ZrIn2Al [I4/mmm], (100) surface, 6.2 Å film
functional: SCAN+rVV10
electron work function: 4.34 eV

Y3Co [Pnma], (001) surface, 15.4 Å film
functional: BEEF-vdW
electron work function: 3.47 eV

RbKSc2As2O [I4mm], (100) surface, 10.8 Å film
functional: r²SCAN
electron work function: 2.52 eV

1T-PdSe2 [#164], 2D sheet, 3-layer slab
functional: HSE06+D3(BJ)
electron work function: 5.16 eV
experimental value: PdSe2 (puckered pentagonal layered, Pbca): work function = 4.88 eV (film, 20 layers, Kelvin probe force microscopy)

CuNi2Ru (11-20) surface [#160], 5.1 Å slab
functional: r²SCAN
electron work function: 4.39 eV

Mg5Zr4, (101)-oriented film, ~8 Å thick ({103} of the parent tetragonal lattice), outermost Mg replaced by Zn
functional: r²SCAN
electron work function: 3.79 eV

BaGa2IrPt (1 0 0) surface [#129], 8.7 Å slab
functional: r²SCAN-L
electron work function: 3.36 eV

CHfNbSn (11-20) surface [#186], 8.1 Å slab
functional: PBEsol
electron work function: 3.84 eV

CoIr4Ru4, (100)-oriented film, film thickness ~8 Å, plane indexed on the ordered lattice, Pt replacing the outermost Ir atoms
functional: MS-B86bl
remark: doubtful
electron work function: 4.56 eV

YAgAl [P-6m2], (11-20) surface, 9.1 Å film
functional: HSE06
remark: doubtful: the cells may differ in a second way, such as a distortion that only some of them made, so their differences needn't come from the stated change
electron work function: 3.83 eV

Al2Ba3Sn2 (1 0 0) surface [#71], 11.4 Å slab
functional: PBEsol
electron work function: 3.17 eV

ordered Hf0.25Ti1.75N (0 1 0) surface [#44], 6.9 Å slab
functional: HSE06
electron work function: 3.57 eV

Au5Ta (1 0 0) surface [#12], 11.9 Å slab
functional: PBEsol
electron work function: 4.66 eV

CaCo2Si2, (100)-oriented film, ~10 Å thick, outermost Co replaced by Ni
functional: r²SCAN
electron work function: 4.07 eV

Ag3Pd, (100)-oriented film, thickness ≈ 12 Å, indexed as {0001} in the underlying hexagonal cell, Zn substituted for the outermost Ag
functional: HSE06
electron work function: 4.44 eV

AgAl5 [P-3m1], (10-10) surface, 7.4 Å film
functional: HSE06
electron work function: 4.33 eV

Zr2AgAl2 [P4/mbm], (100) surface, 16.6 Å film
functional: r²SCAN+SOC
electron work function: 3.79 eV

ordered Ta0.2Nb0.8Mo (1 1 0) surface [#123], 9.0 Å slab
functional: HSE06
electron work function: 4.56 eV

AsMnS4 [#12], 2D sheet, 1-layer-thick film
functional: rVV10
electron work function: 5.83 eV

AgHfZr2 (1 1 0) surface [#123], 8.9 Å slab
functional: LDA
electron work function: 3.37 eV

HfVS2Se2 [Cm], sheet, 2 layers
functional: optPBE-vdW
remark: doubtful
electron work function: 5.86 eV

F6TiY (0 0 1) surface [#225], 4.1 Å slab
functional: PBEsol
electron work function: 3.81 eV

Ba2Cu4Zn5 (0 0 1) surface [#12], 6.2 Å slab
functional: HSE06
electron work function: 2.79 eV

AgY3Zn2 (1 1 0) surface [#123], 10.0 Å slab
functional: r²SCAN
electron work function: 3.48 eV